Calculated properties

r²SCAN gives AuCu$_4$ in I4/m a cell volume per atom of 12.7 Å^3/atom.
GGA-PBEsol predicts that NiCuN in P4/nmm (at 12 GPa) has a cell volume per atom of 8.9 Å^3/atom.
MS-PBEl gives Ni5Si in Cmmm a cell volume per atom of 10.4 Å^3/atom.
r²SCAN predicts that Ga$_5$P$_3$Sb$_2$ in R3m (under uniaxial strain of +0.8% in the [11$\bar{2}$0] direction) has a cell volume per atom of 23.6 Å^3/atom.
r²SCAN gives NaCeS2 in R-3m a cell volume per atom of 24.9 Å^3/atom.
GGA-PBEsol gives CsCl-type RuV (under biaxial strain of -2% in the (111) plane) a cell volume per atom of 12.8 Å^3/atom. In experiments on unstrained RuV (Pm-3m), the volume is 13.50 Å³/atom (diffraction).
rVV10 gives Bi$_2$K$_2$O$_2$SSe in P4mm a cell volume per atom of 22.1 Å^3/atom.
r2SCAN+SOC predicts that Si5C2Ge3 in R3m (at 4 GPa) has a cell volume per atom of 16.0 Å^3/atom.
HSE predicts that GaAl3As3Sb in P3m1 (+1.2% biaxial strain in the (0001) plane) has a cell volume per atom of 24.9 Å^3/atom.
DFT-LDA gives Ba$_3$Nb$_2$O$_9$Sr in P$\bar{3}$m1 a cell volume per atom of 14.9 Å^3/atom. In experiments on Ba3Nb2O9Sr (P63/mmc), the volume is 16.33 Å³/atom (diffraction).
HSE predicts that Mg6Ti2NbPb3 in C2/m has a cell volume per atom of 20.3 Å^3/atom.
vdW-DF-cx gives BaCd$_2$P$_2$ in P$\bar{3}$m1 a cell volume per atom of 25.1 Å^3/atom.
SevenNet-l3i5 (machine-learned potential) gives CaO$_2$ (calcium peroxide) in Cmcm a cell volume per atom of 14.5 Å^3/atom.
r²SCAN predicts that VMoAs2 in P-3m1 has a cell volume per atom of 15.6 Å^3/atom.
r²SCAN gives Fe$_2$MnPt$_3$ in P2/m (remark: not the ground state) a cell volume per atom of 14.3 Å^3/atom.
r²SCAN predicts that AlRh$_2$Ti in I4/mmm has a cell volume per atom of 14.0 Å^3/atom.